Compound; Space group; Case; experimental value; Method; Remark; Result
CdAs2O6; P-31m; -; volume 10.91 Å³/atom (293 K, diffraction); r2SCAN+rVV10; -; volume 11 Å³/atom
hexagonal TaTi3O3N(21-30); P-62m, hexagonal; -; -; r²SCAN; perhaps lowered by a distortion; surface energy 2.0 J/m2
trigonal NbZrAlO6; P321, trigonal; -; -; r²SCAN; -; "mean surface energy of the equilibrium shape 1.40 J/m²; share of the equilibrium shape on its main form of face 22 %; flatness of the equilibrium shape 1; elongation of the equilibrium shape 1.03; sphericity of the equilibrium shape 0.96; formation energy of a 5 nm particle -3.147 eV per atom"
orthorhombic Pd2CaAs2(011); Pccn, orthorhombic; -; -; r²SCAN; -; surface energy 0.7 J/m2
rhombohedral ZrPaC2; R-3m, rhombohedral; neutral Va(C); -; r²SCAN; -; change of the net moment by a vacancy 0.00 μB
orthorhombic BaGeSiO5; Pna2_1, orthorhombic; -; -; HSE06; -; formation energy -2.6 eV/atom
zinc-blende CdTe; -; -; density 5.86 g/cm³ (cubic), cohesive energy 2.08 eV per atom (β, 298 K); r2SCAN+rVV10; -; "density 5.76 g/cm³; cohesive energy 2.43 eV/atom"
hexagonal Al6RbSi2F27; P-6m2, hexagonal; -; -; r²SCAN; -; net magnetic moment 0.0 μB/atom
orthorhombic MoC; Immm, orthorhombic; -; MoC (phase not stated): formation enthalpy -8.368 kJ/mol (298 K); PBEsol; -; formation energy 0.0 eV/atom
KNaTa2O6; R3m; -; -; the study of doping limits (r2SCAN, against HSE06's band edges); -; p-type doping limit above the valence-band top 1.06 eV
Ni3Th9O16; P-3m1; -; -; r²SCAN; -; net magnetic moment 0.0 μB/atom
cubic CdPtTi6; Pm-3, cubic; -; -; r²SCAN; -; "shear modulus 59 GPa; Young's modulus 153 GPa"
monoclinic RhCaO3; P2_1/m, monoclinic; -; -; r2SCAN, with faces that a learned potential relaxed and DFT didn't; -; formation energy of a 5 nm particle, from slabs that a learned potential relaxed and DFT didn't -1.782 eV per atom
tetragonal TlBaCaY(C2O4)4·8H2O; I-4, tetragonal; -; -; derived from HSE06, and from the study of self-trapping (r2SCAN+rVV10, with the carrier's self-interaction removed), with any spin-orbit correction; -; calculated band gap, with any spin-orbit shift, less the depth of the self-trapped hole's level 1.85 eV
trigonal TiAl2Ac2BaO9; P3m1, trigonal; -; -; DD-r2SCANH with spin-orbit coupling; -; excess of the least direct gap over the band gap by DD-r2SCANH 0.00 eV
InAlTeO6; P312; -; -; r2SCAN+rVV10; -; volume 11 Å³/atom
Ti7N6; R-3; -; -; r²SCAN; -; volume 10 Å³/atom
Hf5Te6; P-3m1; -; -; r2SCAN+rVV10; -; volume 25 Å³/atom
tetragonal RuScBa3AsO4; P4/nmm, tetragonal; -; -; r2SCAN+rVV10; -; net magnetic moment 0.0 μB/atom
trigonal Sc2CoSbI2; P3m1, trigonal; -; -; r2SCAN+rVV10; -; "density 5.36 g/cm³; energy above competing phases 32 meV/atom; cohesive energy 4.20 eV/atom"
orthorhombic WIn18N20; Pmn2_1, orthorhombic; -; -; r²SCAN; -; net magnetic moment 0.0 μB/atom
hexagonal W3Al2N6; P6_3/mcm, hexagonal; -; -; DD-RSH-CAM with spin-orbit coupling; -; calculated excess of the least direct gap over the band gap by DD-RSH-CAM 0.75 eV
tetragonal SrLiNaGeO4; I-4, tetragonal; -; -; HSE06; -; calculated band gap 5.7 eV
Cs8Mo3O12(AsO4); P-1; (100) surface; -; the study of adsorption in HSE06 (starting from r2SCAN's structures); -; adsorption energy of H by HSE06 -2.67 eV